DFT results

DFT-PBEsol run on Cu2In2MgS5 in Cm, No. 8 finished: atomic volume = 21.1 Å³/atom
DFT-r2SCAN run on Zn4STe3 in P3m1 finished: atomic volume = 26.3 Å³/atom
r2SCAN+D3(BJ) run on CO2 in Pnma, at 2 GPa finished: atomic volume = 12.2 Å³/atom; vs lab value: CO2 (Pa-3) at ambient pressure: volume = 14.82 Å³/atom (150 K, diffraction)
PET-OMat-S (machine-learned potential) run on Co2Si (dicobalt silicide) in Fm-3m, No. 225, ε_biax = -2% in the (001) plane finished: atomic volume = 12.0 Å³/atom; vs lab value: unstrained Co2Si (Pnma): volume = 10.89 Å³/atom (diffraction)
DFT (LDA) run on AgNCO in Cmcm, -0.8% biaxial strain in the (010) plane (remark: doubtful: it relaxed to a cell whose proportions differ from the given one's by over 8%) finished: atomic volume = 14.0 Å³/atom
DFT-HSE06 run on BaSiTe3 in P-1, No. 2 finished: atomic volume = 37.9 Å³/atom
PET-OMat-S+D3(BJ) (machine-learned potential) run on BI3 (boron triiodide) in P6_3/m, No. 176, at 4 GPa finished: atomic volume = 29.7 Å³/atom; vs lab value: BI3 (P63/m) at ambient pressure: volume = 38.48 Å³/atom (diffraction)
HSEsol run on Ge5SSe3Te in R3m, No. 160, ε_biax = -1% in the (0001) plane finished: atomic volume = 22.3 Å³/atom
revTPSS run on AgAlSe2 in P3m1, -1.5% uniaxial strain along [1-100] finished: atomic volume = 21.0 Å³/atom; vs lab value: unstrained AgAlSe2 (I-42d): volume = 23.83 Å³/atom (diffraction)
DFT-r2SCAN run on AlSnV6 in Amm2, No. 38 finished: atomic volume = 14.4 Å³/atom
rigid-ion Morse (force field) run on MgO3Zn2 in I-4m2, No. 119, ε_biax = -2% in the (001) plane finished: atomic volume = 11.7 Å³/atom
PET-OMAD-S (machine-learned potential) run on BeHg3S4 in I-42m, No. 121, ε_biax = -0.5% in the (001) plane finished: atomic volume = 21.7 Å³/atom
BLYP run on Nb2Ta3 in C2/m, No. 12 finished: atomic volume = 18.8 Å³/atom
vdW-DF2 run on HfPdPtAu in F222 finished: atomic volume = 18.4 Å³/atom
DFT-r2SCAN run on AlCuRu2 in P4mm, No. 99 finished: atomic volume = 13.0 Å³/atom
r2SCAN+SOC run on InLa2Sr in P4/mmm, No. 123 finished: atomic volume = 36.6 Å³/atom